DFT results

| crystal | space group | method | remark | result | measured |
|---|---|---|---|---|---|
| LaCuGa | C2/m, No. 12 | DFT-r2SCAN | metallic, and in good metals electrons carry most of the heat | electronic thermal conductivity from the Wiedemann–Franz law at 300 K 11 W/(m·K); bulk modulus divided by modulus of rigidity 2.20; longitudinal elastic wave velocity (vl) 3.67 km s⁻¹; shear-wave speed cs 1.95 km s⁻¹; vm 2.18 km s⁻¹; TD 234 K; minimum lattice thermal conductivity κ_min 0.54 W/(m·K) | - |
| ZrCuSiAs | P4/nmm, No. 129 | DFT-r2SCAN | metallic, and in good metals electrons carry most of the heat | electronic thermal conductivity from the Wiedemann–Franz law at 300 K 42 W/(m·K); bulk modulus divided by modulus of rigidity 1.61; longitudinal elastic wave velocity (vl) 6.06 km s⁻¹; shear-wave speed cs 3.53 km s⁻¹; vm 3.92 km s⁻¹; TD 462 K; minimum lattice thermal conductivity κ_min 1.1 W/(m·K) | - |
| Ba2PtIrN2 | Pmmm, No. 47 | DFT-r2SCAN | metallic, and in good metals electrons carry most of the heat | electronic thermal conductivity from the Wiedemann–Franz law at 300 K 140 W/(m·K); bulk modulus divided by modulus of rigidity 2.28; longitudinal elastic wave velocity (vl) 4.30 km s⁻¹; shear-wave speed cs 2.26 km s⁻¹; vm 2.53 km s⁻¹; TD 274 K; minimum lattice thermal conductivity κ_min 0.65 W/(m·K) | - |
| C15 LuRh2 | - | DFT-r2SCAN | metallic, and in good metals electrons carry most of the heat | electronic thermal conductivity from the Wiedemann–Franz law at 300 K 28 W/(m·K); bulk modulus divided by modulus of rigidity 2.41; longitudinal elastic wave velocity (vl) 4.73 km s⁻¹; shear-wave speed cs 2.45 km s⁻¹; vm 2.74 km s⁻¹; TD 317 K; minimum lattice thermal conductivity κ_min 0.81 W/(m·K) | - |
| AuAl | P21/m | DFT-r2SCAN | metallic, and in good metals electrons carry most of the heat | electronic thermal conductivity at 300 K from the Wiedemann–Franz law (PBEsol) 69 W/(m·K); bulk modulus divided by modulus of rigidity 2.93; longitudinal elastic wave velocity (vl) 3.96 km s⁻¹; shear-wave speed cs 1.92 km s⁻¹; vm 2.16 km s⁻¹; TD 249 K; minimum lattice thermal conductivity κ_min 0.65 W/(m·K) | - |
| Sr2InGe | P2_1/m, No. 11 | DFT-r2SCAN | metallic, and in good metals electrons carry most of the heat | electronic thermal conductivity from the Wiedemann–Franz law at 300 K 8.0 W/(m·K); bulk modulus divided by modulus of rigidity 1.41; longitudinal elastic wave velocity (vl) 3.87 km s⁻¹; shear-wave speed cs 2.34 km s⁻¹; vm 2.59 km s⁻¹; TD 241 K; minimum lattice thermal conductivity κ_min 0.47 W/(m·K) | - |
| ZrAl2Ge | I4/mmm, No. 139 | DFT-r2SCAN | metallic, and in good metals electrons carry most of the heat | electronic thermal conductivity from the Wiedemann–Franz law at 300 K 27 W/(m·K); bulk modulus divided by modulus of rigidity 1.58; longitudinal elastic wave velocity (vl) 6.33 km s⁻¹; shear-wave speed cs 3.71 km s⁻¹; vm 4.11 km s⁻¹; TD 473 K; minimum lattice thermal conductivity κ_min 1.1 W/(m·K) | - |
| Ta2NbMo3 | P4/mmm | DFT-r2SCAN | metallic, and in good metals electrons carry most of the heat | electronic thermal conductivity from the Wiedemann–Franz law at 300 K 150 W/(m·K); bulk modulus divided by modulus of rigidity 2.98; longitudinal elastic wave velocity (vl) 5.26 km s⁻¹; shear-wave speed cs 2.53 km s⁻¹; vm 2.85 km s⁻¹; TD 332 K; minimum lattice thermal conductivity κ_min 0.88 W/(m·K) | - |
| Sc2MgGa | P4/mmm | DFT-r2SCAN | metallic, and in good metals electrons carry most of the heat | electronic thermal conductivity at 300 K from the Wiedemann–Franz law (PBEsol) 23 W/(m·K); bulk modulus divided by modulus of rigidity 1.95; longitudinal elastic wave velocity (vl) 5.46 km s⁻¹; shear-wave speed cs 3.02 km s⁻¹; vm 3.36 km s⁻¹; TD 366 K; minimum lattice thermal conductivity κ_min 0.86 W/(m·K) | - |
| GaZr3N2 | P6_3/mmc, No. 194 | DFT-r2SCAN | metallic, and in good metals electrons carry most of the heat | electronic thermal conductivity from the Wiedemann–Franz law at 300 K 11 W/(m·K); bulk modulus divided by modulus of rigidity 1.59; longitudinal elastic wave velocity (vl) 6.90 km s⁻¹; shear-wave speed cs 4.03 km s⁻¹; vm 4.47 km s⁻¹; TD 543 K; minimum lattice thermal conductivity κ_min 1.4 W/(m·K) | - |
| Sr4ZnAl | P4/mmm, No. 123 | DFT-r2SCAN | metallic, and in good metals electrons carry most of the heat | electronic thermal conductivity from the Wiedemann–Franz law at 300 K 17 W/(m·K); bulk modulus divided by modulus of rigidity 1.43; longitudinal elastic wave velocity (vl) 3.42 km s⁻¹; shear-wave speed cs 2.05 km s⁻¹; vm 2.27 km s⁻¹; TD 201 K; minimum lattice thermal conductivity κ_min 0.37 W/(m·K) | - |
| BaAgAu2Zn2 | P-3m1, No. 164 | DFT-r2SCAN | metallic, and in good metals electrons carry most of the heat | electronic thermal conductivity from the Wiedemann–Franz law at 300 K 47 W/(m·K); bulk modulus divided by modulus of rigidity 2.66; longitudinal elastic wave velocity (vl) 3.21 km s⁻¹; shear-wave speed cs 1.61 km s⁻¹; vm 1.80 km s⁻¹; TD 191 K; minimum lattice thermal conductivity κ_min 0.45 W/(m·K) | - |
| Mg7In | P-6m2, No. 187 | DFT-r2SCAN | metallic, and in good metals electrons carry most of the heat | electronic thermal conductivity from the Wiedemann–Franz law at 300 K 86 W/(m·K); bulk modulus divided by modulus of rigidity 1.99; longitudinal elastic wave velocity (vl) 5.16 km s⁻¹; shear-wave speed cs 2.83 km s⁻¹; vm 3.16 km s⁻¹; TD 333 K; minimum lattice thermal conductivity κ_min 0.76 W/(m·K) | - |
| Pt3In7 | Im-3m, No. 229 | DFT-r2SCAN | metallic, and in good metals electrons carry most of the heat | electronic thermal conductivity from the Wiedemann–Franz law at 300 K 52 W/(m·K); bulk modulus divided by modulus of rigidity 2.14; longitudinal elastic wave velocity (vl) 3.95 km s⁻¹; shear-wave speed cs 2.12 km s⁻¹; vm 2.37 km s⁻¹; TD 254 K; minimum lattice thermal conductivity κ_min 0.59 W/(m·K) | - |
| PdCuZnAl | P4mm, No. 99 | DFT-r2SCAN | metallic, and in good metals electrons carry most of the heat | electronic thermal conductivity from the Wiedemann–Franz law at 300 K 110 W/(m·K); bulk modulus divided by modulus of rigidity 3.01; longitudinal elastic wave velocity (vl) 5.13 km s⁻¹; shear-wave speed cs 2.46 km s⁻¹; vm 2.76 km s⁻¹; TD 347 K; minimum lattice thermal conductivity κ_min 0.99 W/(m·K) | - |
| TaNb | P21/m | DFT-r2SCAN | metallic, and in good metals electrons carry most of the heat | electronic thermal conductivity from the Wiedemann–Franz law at 300 K 32 W/(m·K); bulk modulus divided by modulus of rigidity 3.91; longitudinal elastic wave velocity (vl) 4.48 km s⁻¹; shear-wave speed cs 1.96 km s⁻¹; vm 2.21 km s⁻¹; TD 251 K; minimum lattice thermal conductivity κ_min 0.68 W/(m·K) | TaNb (alloy, Im-3m): Debye temperature = 239 K (calorimetric, T³ term of normal-state heat capacity) |